Computed values

compound; symmetry; theory; volume [Å^3/atom]; experiment
Sr7Sn23Sb2O32; P1; HSE06; 18.9; -
MgBeF4; I41/a; HSE06; 9.3; -
BaIn2O4; Pnma; r²SCAN; 14.2; BaIn2O4 (P21/c): volume = 14.68 Å³/atom (diffraction)
ScAu2Al; Fm-3m; LDA; 16.8; -
paratellurite (TeO2); -; r²SCAN; 15.1; volume = 14.70 Å³/atom (diffraction)
RuOsB2; P-6m2; r²SCAN; 10.2; -
Ag2VO3(OH); P21; optB88-vdW; 13.7; -
tetragonal Nb5Ge3; -; r²SCAN; 16.8; -
Ba6Cm2Mo3O18; R-3; r2SCAN+U; 15.5; -
Mg8Hg7RhSe8S8; R3m; r2SCAN+rVV10; 25.3; -
VSn3; P42/mnm; r²SCAN; 23.6; -
LaAlWO6; P-31c; r²SCAN; 12.8; -
LiFeO2; P63mc; HSE06; 9.5; -
LuAlO3; Pnma; GGA-PBEsol; 9.9; -
Ca21HgSn6Te28; R-3; r²SCAN; 32.5; -
BeTe; P63mc; HSE06; 22.3; -